Calculated properties

Compound, Space group, Case, experimental value, Theory, Remark, Result
HfSi2O6, "C2/c, #15", -, -, DFT (r2SCAN), -, elastic shear modulus 62 GPa; Young's modulus of elasticity 155 GPa
Ca2InN, "Cmcm, #63", -, -, DFT (PBEsol), -, elastic shear modulus 33 GPa; Young's modulus of elasticity 81 GPa
tungsten hemicarbide (W2C), "P-31m, #162", -, "Young's modulus 444 GPa (polycrystal, extrapolated to zero porosity from the density dependence)", DFT (PBEsol), -, elastic shear modulus 180 GPa; Young's modulus of elasticity 462 GPa
β-bismuth iron oxide, -, -, "BiFeO3 (perovskite): saturation moment per atom 0.01 μB (in a saturating field, 5 K, weak ferromagnetism of canted antiferromagnet, epitaxial film, SQUID magnetometry)", r²SCAN+U, -, magnetic moment 0.00 μB/atom
InGa2As3, "Cc, #9", (33-1) slab, -, r²SCAN+rVV10, -, surface energy γ 0.78 J/m2
In2AlN3, Cmc21, Mg on In's site, -, "the study of a defect (r²SCAN, against HSE06's band edges, with one trapped carrier's self-interaction removed)", -, ΔHf of the defect at EF = E_VBM + Eg/2 in its most favorable growth limit 1.15 eV
Ba3Au8, "Immm, #71", -, -, DFT (r2SCAN), -, magnetic moment 0.00 μB/atom
SnV4O12, C2, Ge on V's site, -, "the study of a defect (r²SCAN, along one configuration coordinate)", -, defect luminescence FWHM at 300 K 0.74 eV; HR factor of the defect 21.4
Ba24RhMo7O48, P-1, -, -, hybrid DFT (HSE06), -, computed E_gap 1.69 eV
CaSbF5, Cc, (001) surface, -, DFT (r2SCAN), perhaps lowered by a distortion, surface energy γ 0.33 J/m2
MgAl2GeN4, I-42m, (111) surface, -, DFT (r2SCAN), may be polar, surface energy γ 2.65 J/m2
Ag5Al4, "P-1, #2", (001) slab, -, DFT (r2SCAN), -, surface energy γ 0.91 J/m2
Cs16Ag8Sc7GaBr48, Fm-3m, -, -, HSEsol, -, magnetic moment 0.00 μB/atom
Sc3AgN, "C2/c, #15", -, -, DFT (r2SCAN), -, volumetric mass density 4.97 g/cc; ΔE vs. competing phases -28 meV/atom; cohesive energy (E_coh) 4.97 eV per atom; DOS(EF) 0.81 per eV per atom
calcium magnesium dioxide (CaMgO2), "R-3m, #166", -, -, hybrid DFT (HSE06), -, computed smallest valence-to-conduction band separation at the same k-point 6.12 eV
rubidium metaborate (RbBO2), "R-3c, #167", (12-32) slab, -, DFT (r2SCAN), -, surface energy γ 0.37 J/m2
Cu3VTe3Se, "R3m, #160", -, -, hybrid DFT (HSE06), -, ΔHf -0.42 eV per atom
Ca3Cu3Ga8, "Immm, #71", (123) slab, -, DFT (r2SCAN), -, WF 3.82 eV
AgScO2, "P63/mmc, #194", -, -, "the study of doping limits (r²SCAN, against HSE06's band edges)", -, n-type doping limit below the conduction band minimum 1.07 eV
chalcopyrite zinc tin diphosphide, "I-42d, #122", "ion: Zn, by: interstitial, directions: 1", -, a learned potential (on structures that it relaxed and DFT didn't), -, MLFF-predicted migration energy Em of Zn_i along the easiest route 0.46 eV
ZnInAsTe, R3m, temperature: 300, -, Boltzmann equation in r²SCAN+rVV10, -, "average κL at 300 K (BTE, r2SCAN) 12.28 W/(m K); lattice contribution to the thermal conductivity along the least conducting axis at 300 K, calculated by solving the BTE with the r²SCAN functional 10.56 W/(m K); lattice thermal conductivity anisotropy ratio κ_max/κ_min at 300 K (BTE, r2SCAN) 1.24; mean ratio of phonon line width to phonon frequency at 300 K (DFT-BTE, r2SCAN) 1.60 %; off-diagonal share of the lattice thermal conductivity at 300 K from r2SCAN Boltzmann transport 1.00 %"
Cd2SeS, "Pna21, #33", -, -, hybrid DFT (HSE06), -, volume 27.2 Å3/atom
Tb5BS4, "I4/m, #87", -, -, r²SCAN+rVV10, -, ΔHf -2.03 eV per atom
Lu7Y8VO16(O2)8, "Cm, #8", -, -, DFT (r2SCAN), -, volumetric mass density 7.02 g/cc; ΔE vs. competing phases 110 meV/atom; cohesive energy (E_coh) 6.43 eV per atom
SmVO4, I41/a, -, -, hybrid DFT (HSE06), without spin-orbit coupling, "minimum vertical separation between the two lowest conduction bands near the CBM (HSE06, up to 5 eV) 0.00 eV"
alpha-Al2O3, R-3c, no spin, "Al2O3 (α, R-3c): band gap 8.7 eV (single crystal)", DFT (r2SCAN), -, computed smallest valence-to-conduction band separation at the same k-point 7.13 eV
Ba3In2O5Te, "Pmma, #51", spin-restricted, -, DFT (r2SCAN), -, computed E_gap 0.25 eV
calcium zinc oxysulfide (CaZnOS), "P63mc, #186", point defect P_S, -, "the study of a defect (r²SCAN, against HSE06's band edges, with one trapped carrier's self-interaction removed)", -, ΔHf of the defect at EF = E_VBM + Eg/2 in its most favorable growth limit 2.22 eV
Hf5IrAl2, "I4/mcm, #140", -, -, DFT (r2SCAN), -, mean specific surface energy of the Wulff polyhedron 1.907 J/m2; relative area of the most exposed facet family in the Wulff construction 27 %; ECS flatness 1; elongation of the equilibrium crystal habit 1.01; ECS sphericity 0.98; energy of formation of a 5 nm nanocrystal -0.164 eV per atom
LaIrO4, "P21/c, #14", -, -, DFT (r2SCAN), -, elastic shear modulus 34 GPa; Young's modulus of elasticity 86 GPa
Cd16Be7RhO24, "P1, #1", (10-1) slab, -, DFT (r2SCAN), -, surface energy γ 0.88 J/m2
Zn2Mo3O8, "P63mc, #186", point defect P_O, -, "the study of a defect (r²SCAN, against HSE06's band edges)", -, ΔHf of the defect at EF = E_VBM + Eg/2 in its most favorable growth limit 2.21 eV